{"compound": "Al2Ga2NAs3", "space_group": "P-4m2, #115", "system": "(001) biaxial strain, ε = +2.25%", "method": "N12-SX", "calculated band gap [eV]": 1.46}
{"compound": "Si5C3", "space_group": "P-4m2, #115", "system": "P = 3 GPa", "method": "DFT (r2SCAN)", "density [g/cm³]": 3.109, "mean distance to the nearest neighbour [Å]": 1.987, "shortest distance from Si to its first shell of neighbours [Å]": 1.826, "longest distance from Si to its first shell of neighbours [Å]": 2.631, "change in volume [%]": -11.74}
{"compound": "Pd3NbGe2", "space_group": "P63/mmc, #194", "method": "MS2", "remark": "doubtful: it includes the strain energy of another functional's geometry", "formation energy [eV/atom]": -0.42}
{"compound": "CV2", "space_group": "P-3m1, #164", "system": "+2% (11-20) biaxial strain, out-of-plane dimension fixed", "method": "v2-sregTM", "mean Fermi velocity [10⁵ m/s]": 2.161}
{"compound": "4H-germanium", "method": "DFT (PBEsol)", "volume [Å³/atom]": 22.8, "experiment": "Ge (Fd-3m): volume = 22.63 Å³/atom (298 K, diffraction)"}
{"compound": "AlInY2N4", "space_group": "C2/m, #12", "method": "revTPSS", "calculated smallest direct gap [eV]": 1.844}
{"compound": "Pb4Se5S", "space_group": "C2/m, #12", "system": "constrained to the Sn4Se5S lattice", "method": "DFT-LDA", "density of states within about 0.2 eV of the Fermi level [states/eV per atom]": 0.174}
{"compound": "Al2CuAgS4", "space_group": "I-42m, #121", "method": "DFT (PBEsol)", "volume [Å³/atom]": 19.3}
{"compound": "Ag2Rb5KBr4", "space_group": "C2/m, #12", "method": "DFT (r2SCAN)", "shear modulus (Hill average) [GPa]": 6.00, "Young's modulus (Hill average) [GPa]": 15.37, "Poisson's ratio (Hill average)": 0.280, "longitudinal speed of sound in a polycrystal [km/s]": 2.452, "transverse speed of sound in a polycrystal [km/s]": 1.355}
{"compound": "Cd3S2Se", "space_group": "C2/c, #15", "method": "DFT (r2SCAN)", "volume [Å³/atom]": 21.2}
{"compound": "FeGa2BiO6", "space_group": "R3, #146", "method": "DFT (r2SCAN)", "remark": "not the ground state", "net magnetic moment [μB/atom]": 0.50}
{"compound": "3R-copper indium oxide", "system": "-0.5% [1-100] uniaxial strain", "method": "DFT (PBEsol)", "remark": "without LO-TO splitting", "highest zone-center phonon frequency [cm-1]": 656, "experiment": "unstrained CuInO2 (3-layer polytype, R-3m): highest zone-centre phonon = 678 cm⁻¹ (powder, Raman)"}
{"compound": "Al2WTi2", "space_group": "C2/m, #12", "system": "(001) biaxial strain, ε = -2.4%", "method": "DFT (r2SCAN)", "volume [Å³/atom]": 15.4}
{"compound": "Ga2SeS", "space_group": "R3m", "system": "+2% biaxial strain in the (0001) plane", "method": "PET-OMat-S+D3(BJ) (machine-learned potential)", "remark": "without LO-TO splitting", "highest zone-center phonon frequency [cm-1]": 315, "experiment": "unstrained GaSe0.5S0.5 (alloy, layered hexagonal, P63/mmc): highest zone-centre phonon = 340 cm⁻¹ (Raman spectroscopy)"}
{"compound": "CrFrS2", "space_group": "R-3m, #166", "method": "DFT (r2SCAN)", "net magnetic moment [μB/atom]": 0.75}
{"compound": "Si2S3Se", "space_group": "P-1, #2", "system": "ordered, space group P-1, 50% unlike pairs", "method": "r2SCAN+D4", "remark": "doubtful: it includes the strain energy of another functional's geometry", "energy relative to the Cm order [meV/atom]": -0.032}
{"compound": "AlCu2Ti", "space_group": "P63/mmc, #194", "system": "(0001) biaxial strain, ε = -1.5%", "method": "PET-OMat-S (machine-learned potential)", "energy relative to the unstrained cell [meV/atom]": 5.910, "mean in-plane stress, positive in tension [GPa]": -4.559}
{"compound": "Co4FeRe3", "space_group": "I4/mmm, #139", "method": "DFT (PBEsol)", "net magnetic moment [μB/atom]": 0.00}
{"compound": "Ag5Ni4", "space_group": "I4/mmm, #139", "system": "constrained to the Ni4Cu5 lattice", "method": "MACE-MPA-0 (machine-learned potential)", "shear modulus (Hill average) [GPa]": 114.7, "Young's modulus (Hill average) [GPa]": 315.7, "elastic constant C11 [GPa]": 609.8, "elastic constant C12 [GPa]": 260.1, "elastic constant C13 [GPa]": 397.6, "elastic constant C33 [GPa]": 508.6}
{"compound": "KNiGaF6", "space_group": "P312", "method": "SCAN0", "calculated band gap [eV]": 8.06}
{"compound": "NO2", "space_group": "P-1", "system": "at 4.5 GPa", "method": "rVV10", "shear modulus (Hill average) [GPa]": 11.98, "Young's modulus (Hill average) [GPa]": 32.73, "Poisson's ratio (Hill average)": 0.366}
{"compound": "AlCuAgNi", "space_group": "Pmmm, #47", "system": "(001) biaxial strain, ε = +1%", "method": "EAM (force field)", "remark": "doubtful: it relaxed to a cell whose proportions differ from the given one's by over 8%", "energy relative to the unstrained cell [meV/atom]": 0.932, "mean in-plane stress, positive in tension [GPa]": 1.002}
{"compound": "NiCaSi3", "space_group": "Cmmm, #65", "method": "DFT (PBEsol)", "density of states within about 0.2 eV of the Fermi level [states/eV per atom]": 0.320, "shear modulus (Hill average) [GPa]": 72.12, "Young's modulus (Hill average) [GPa]": 176.2, "Poisson's ratio (Hill average)": 0.222, "longitudinal speed of sound in a polycrystal [km/s]": 7.368, "transverse speed of sound in a polycrystal [km/s]": 4.406}
{"compound": "PbSO3", "space_group": "P21/m", "method": "LAK", "calculated band gap [eV]": 3.84}
{"compound": "CS2 (carbon disulfide)", "space_group": "P42/mnm, #136", "method": "hybrid DFT (HSE06)", "calculated band gap [eV]": 3.77}
{"compound": "In2CaGeO6", "space_group": "R-3, #148", "method": "MACE-MPA-0 (machine-learned potential)", "formation energy [eV/atom]": -2.02}
{"compound": "Ag6CaSi2", "space_group": "P4/mmm, #123", "method": "DFT (PBEsol)", "remark": "without LO-TO splitting", "highest zone-center phonon frequency [cm-1]": 428}
{"compound": "ZnPbTe2", "space_group": "R3m, #160", "method": "PET-OMat-S+D3(BJ) (machine-learned potential)", "bulk modulus [GPa]": 24}
{"compound": "Au5Cr", "space_group": "Cmmm, #65", "system": "-1.2% [010] uniaxial strain", "method": "PBEsol+DMFT", "largest lasting moment of a d shell in the paramagnet [μB]": 4.445, "largest instantaneous moment of a d shell [μB]": 4.512}
{"compound": "L12 YAl3", "space_group": "Pm-3m", "method": "PET-OMAD-S (machine-learned potential)", "lowest optical phonon at the zone centre (negative if imaginary) [cm⁻¹]": 157.7}
{"compound": "Na2AgBiS4", "space_group": "P2", "method": "DFT (r2SCAN)", "density [g/cm³]": 4.668, "mean distance to the nearest neighbour [Å]": 2.595, "lattice constant a [Å]": 6.761, "lattice constant b [Å]": 8.021, "lattice constant c [Å]": 6.883, "β of the conventional cell [°]": 110.6}
{"compound": "rock salt neptunium monophosphide", "method": "AM05", "density of states within about 0.2 eV of the Fermi level [states/eV per atom]": 3.393, "mean Fermi velocity [10⁵ m/s]": 0.925, "spin polarisation near the Fermi level [%]": 85.84, "largest spin moment on one atom [μB]": 3.325, "experiment": "ordered moment = 1.8 μB (NaCl type, for Np, smaller of two moments in 3+3- structure)"}